Benchmark for rhombohedral Cu9S5

Volume
- calculated, PBEsol: 14.27 Å³/atom
- calculated, r²SCAN: 14.71 Å³/atom
- calculated, r2SCAN+rVV10: 14.5 Å³/atom
- experiment: 15.33 Å³/atom (diffraction)